First-principles data

Nb₂WMoC₄ (space group P3m1, #156) | GGA-PBEsol | formation energy from the elements: -0.2 eV atom⁻¹
PbCd₃SSe₃ (space group Pmm2, #25) | PET-OMAD-S (machine-learned potential) | formation energy from the elements: -0.5 eV atom⁻¹
SrZnGa (space group Imm2, #44) | PET-MAD-S 1.6 (machine-learned potential) | formation energy from the elements: -0.4 eV atom⁻¹
Mg₄Au₃Bi (space group R3̄m, #166) | HSE06 | formation energy from the elements: -0.4 eV atom⁻¹
CaPd₄Ge₂ (space group P4₂/mnm, #136) | r2SCAN-L (remark: doubtful: it includes the strain energy of another functional's geometry) | formation energy from the elements: -0.6 eV atom⁻¹
ScAlInTe₄ (space group Imma, #74) | GGA-PBEsol | formation energy from the elements: -0.6 eV atom⁻¹
silicon(IV) sulfide (space group P2₁/c, #14) | LDA | formation energy from the elements: -0.8 eV atom⁻¹; vs lab value: SiS2 (Ibam): formation enthalpy -250 kJ/mol (298 K, thermochemical tables)
Ce₂Cu₂O₂TeS (space group Imma, #74) | GGA-PBEsol | formation energy from the elements: -1.9 eV atom⁻¹
La₅Lu₃Si₈O₂₈ (space group P1, #1) | GGA-PBEsol | formation energy from the elements: -3.2 eV atom⁻¹
BiAlTe₃ (space group P2₁/m, #11) | LDA (remark: doubtful: it includes the strain energy of another functional's geometry) | formation energy from the elements: -0.2 eV atom⁻¹
NaMg2InSe4 (space group I-42m) | GGA-PBEsol | formation energy from the elements: -1.0 eV atom⁻¹
Y4Ag4Se3STe4 (space group Cm) | r²SCAN | formation energy from the elements: -1.3 eV atom⁻¹